Crystal & Space group & Case & Functional & Remark & Result & measured \\
\hline
thortveitite-type indium disilicate & - & manganese substituting for indium, 1 in 6 & DFT (PBEsol) & doubtful & calculated largest spacing between adjacent energy levels near the Fermi level 0.940 eV & - \\
VHf$_3$C$_2$As$_2$ & P3m1, #156 & - & r²SCAN+SOC & - & D(E) averaged from about 0.4 eV below to about 0.4 eV above E$_F$ 0.433 states/eV per atom & - \\
AlGa$_2$Zr & I-4m2, #119 & neutral zirconium vacancy, 36-atom cell & v2-sregTM & - & D(E) averaged from about 0.4 eV below to about 0.4 eV above E$_F$ 0.339 states/eV per atom & - \\
Rb2NaMnO4 & P21/m & - & hybrid DFT (HSE06) & - & max. atomic spin moment m$_s$ 1.633 μB & - \\
cubic La2O3 & Ia-3 & - & hybrid DFT (HSE06) & doubtful: it includes the strain energy of another functional's geometry & heat of formation -3.6 eV/atom & La2O3 (A-type, P-3m1): formation enthalpy = -1794 kJ/mol \\
TaSe2 & C2/m & - & r²SCAN+D3(BJ) & - & calculated band gap 0.0 eV & TaSe2 (P63/mmc): band gap = 0 eV (a metal, no gap) \\
NiLiSO$_4$F & P-1, #2 & manganese substituting for lithium, 1 in 4 & DFT (r2SCAN) & doubtful: the moment doesn't fit the electron count, so bands are partly filled on this k-mesh & total spin magnetic moment of the cell 5.03 μB; max. atomic spin moment m$_s$ 4.300 μB & - \\
NiFe$_2$Mn & P3m1, #156 & - & MS0 & doubtful: it includes the strain energy of another functional's geometry & heat of formation 0.2 eV/atom & - \\